First-principles data

At the HSE level, Ba2HoSbO6 [Fm-3m] (remark: not the ground state) shows a calculated widest gap near the Fermi level of 5.590 eV, a calculated gap between filled and empty levels of 5.590 eV and a largest spin moment on one atom of 3.926 μB.

According to HSE, a Lu-for-Mg substitution in ilmenite-type magnesium titanium trioxide (on 1 of 8 sublattice sites) has a calculated widest gap near the Fermi level of 3.731 eV, a calculated gap between filled and empty levels of 1.656 eV, a net spin moment of the cell of 1 μB and a largest spin moment on one atom of 0.671 μB. Experiment gives undoped MgTiO3 (R-3) a band gap of 3.7 eV (298 K).

According to r2SCAN+D3(BJ)-ATM, a P-for-S substitution (site 2 of 7) in Pt3SnSeS7 [P1] (on 1 of 28 sublattice sites) has a calculated widest gap near the Fermi level of 0.535 eV and a calculated gap between filled and empty levels of 0.000 eV.

At the HSE level, In2Ga2AlN5 [I-4m2] shows a calculated widest gap near the Fermi level of 1.973 eV and a calculated gap between filled and empty levels of 1.973 eV.

According to HSE, a neutral Te vacancy in Pb3S2Te [P-1] (supercell of 24 atoms) has a calculated widest gap near the Fermi level of 0.757 eV and a calculated gap between filled and empty levels of 0.757 eV.

At the r²SCAN level, a Cd-for-Tl substitution (9-fold site) in Tl3FeCl5 [Fmmm] (on 1 of 12 sublattice sites) shows a calculated widest gap near the Fermi level of 1.362 eV and a calculated gap between filled and empty levels of 0.024 eV.

According to v2-sregTM, a Ni-for-Li substitution in a sheet of LiH2N (doped with 12.5% nickel) (remark: doubtful: the cells may differ in a second way, such as a distortion that only some of them made, so their differences needn't come from the stated change) has a calculated widest gap near the Fermi level of 1.326 eV and a calculated gap between filled and empty levels of 1.326 eV.

At the DSH level, a Bi-for-Hf substitution in HfCl2Br2 [P2/c] (on 1 of 6 sublattice sites) shows a calculated widest gap near the Fermi level of 3.898 eV, a calculated gap between filled and empty levels of 1.632 eV, a net spin moment of the cell of 1 μB and a largest spin moment on one atom of 0.239 μB.

At the PBE0 level, a neutral Cs interstitial in Cs2AuMnBr6 [I4/mmm] (30-atom cell) shows a calculated widest gap near the Fermi level of 1.754 eV, a calculated gap between filled and empty levels of 0.000 eV, a net spin moment of the cell of 13 μB and a largest spin moment on one atom of 4.346 μB.

At the HSE level, a Re-for-Ga substitution (site 2 of 2) in γ-gallium monoselenide [R3m] (doped with 12.5% rhenium) (remark: doubtful: the moment doesn't fit the electron count, so bands are partly filled on this k-mesh) shows a calculated widest gap near the Fermi level of 0.541 eV, a calculated gap between filled and empty levels of 0.000 eV, a net spin moment of the cell of 1.778 μB and a largest spin moment on one atom of 1.383 μB. As measured, undoped GaSe (R3m) has a band gap of 2.1 eV (Photoluminescence).

According to vdW-DF2, Ni substituting for Al in ZnAl2Te4 [P-42m] (1 in 8) has a calculated widest gap near the Fermi level of 0.720 eV and a calculated gap between filled and empty levels of 0.026 eV.

At the GGA-PBEsol level, a neutral Te vacancy in a sheet of GeTe (32-atom cell) shows a calculated widest gap near the Fermi level of 1.203 eV and a calculated gap between filled and empty levels of 1.203 eV.

According to HSE, Bi substituting for Sn in a sheet of SnTeS4 (1 in 12) has a calculated widest gap near the Fermi level of 1.377 eV and a largest spin moment on one atom of 0.055 μB.

According to HSE, a Zn-for-Ta substitution in wolframite-type indium orthotantalate (on 1 of 4 sublattice sites) has a calculated widest gap near the Fermi level of 2.767 eV, a calculated gap between filled and empty levels of 0.638 eV, a net spin moment of the cell of 3 μB and a largest spin moment on one atom of 0.873 μB.

According to HSE, a neutral H vacancy in CsH [P-6m2] (36-atom cell) has a calculated widest gap near the Fermi level of 2.304 eV, a calculated gap between filled and empty levels of 0.888 eV, a net spin moment of the cell of 1 μB and a largest spin moment on one atom of 0.016 μB. In the lab, CsH (Fm-3m) shows a band gap of 4.4 eV (at zero pressure).

At the HSE level, a neutral Ga-on-Al antisite (site 1 of 2) in InGa5Al2Sb8 [P1] (32-atom cell) shows a calculated widest gap near the Fermi level of 0.576 eV and a calculated gap between filled and empty levels of 0.576 eV.

According to HSE, neutral antisite Ba on the K sublattice in K2BaMnV2O8 [P-3m1] (supercell of 28 atoms) (remark: doubtful) has a calculated widest gap near the Fermi level of 1.760 eV, a calculated gap between filled and empty levels of 1.760 eV, a net spin moment of the cell of 9 μB and a largest spin moment on one atom of 4.141 μB.

According to HSE, Cs2RbK2CuSb2 [R-3m] has a calculated widest gap near the Fermi level of 1.658 eV and a calculated gap between filled and empty levels of 1.658 eV.

At the HSE level, a Sc-for-Hf substitution in Ba2HfTe4 [P21/m] (on 1 of 4 sublattice sites) shows a calculated widest gap near the Fermi level of 1.611 eV and a calculated gap between filled and empty levels of 0.000 eV.

According to HSE, Mg2CrCo3S8 [R-3m] (remark: not the ground state) has a calculated widest gap near the Fermi level of 1.860 eV, a calculated gap between filled and empty levels of 1.860 eV and a largest spin moment on one atom of 2.913 μB.

At the DD-r2SCANH level, ZrNb3O6 [R-3] shows a calculated widest gap near the Fermi level of 2.279 eV and a calculated gap between filled and empty levels of 2.279 eV.

According to r2SCAN+rVV10, P substituting for Se (6-fold site) in SrCaMnSe3 [Cmcm] (1 in 18) (remark: not the ground state) has a calculated widest gap near the Fermi level of 1.053 eV and a calculated gap between filled and empty levels of 0.000 eV.

At the GGA-PBEsol level, PbCd5S6 [Pm] shows a calculated widest gap near the Fermi level of 1.264 eV and a calculated gap between filled and empty levels of 1.264 eV.

According to HSE, a neutral O vacancy (site 5 of 5) in Mg2AsPO7 [Cm] (supercell of 55 atoms) has a calculated widest gap near the Fermi level of 5.319 eV and a calculated gap between filled and empty levels of 5.319 eV.

At the LDA level, Hf substituting for Sc in Sr2ScBiO6 [P21/c] (1 in 4) shows a calculated widest gap near the Fermi level of 1.703 eV and a calculated gap between filled and empty levels of 0.000 eV.

According to mBEEF, HfSnPtS6 [P3m1] has a calculated widest gap near the Fermi level of 1.100 eV and a calculated gap between filled and empty levels of 1.100 eV.

According to HISS, YPS [P21/m] has a calculated widest gap near the Fermi level of 8.123 eV and a calculated gap between filled and empty levels of 8.123 eV.

At the GGA-PBEsol level, a Zn-for-Ga substitution (site 2 of 4) in ordered In0.2Ga0.8P [R3m] (doped with 25% zinc) shows a calculated widest gap near the Fermi level of 0.847 eV and a calculated gap between filled and empty levels of 0.000 eV.

According to revPBE0, neutral antisite In on the Ga sublattice (site 6 of 6) in ordered In0.25Ga0.75Sb [R3m] (supercell of 48 atoms) has a calculated widest gap near the Fermi level of 1.070 eV and a calculated gap between filled and empty levels of 1.070 eV. In experiments on undoped In0.25Ga0.75Sb (alloy, F-43m), the band gap is 0.5 eV (polycrystal, 300 K, electrical and optical).

At the HSE06+D3(BJ) level, a N-for-S substitution in antimony sulphoiodide [C2/m] (on 1 of 12 sublattice sites) shows a calculated widest gap near the Fermi level of 1.998 eV and a calculated gap between filled and empty levels of 0.000 eV. Experimentally, undoped SbSI (phase not stated) has an optical gap of 1.92 eV (optical absorption).

According to M11, a Zn-for-Cd substitution in AgCuCdSiSe4 [I-4] (on 1 of 4 sublattice sites) has a calculated widest gap near the Fermi level of 5.901 eV and a calculated gap between filled and empty levels of 5.901 eV.

According to BLYP, an As-for-O substitution (site 3 of 3) in Li3ScB2O6 [P21/c] (on 1 of 24 sublattice sites) has a calculated widest gap near the Fermi level of 2.242 eV and a calculated gap between filled and empty levels of 0.422 eV.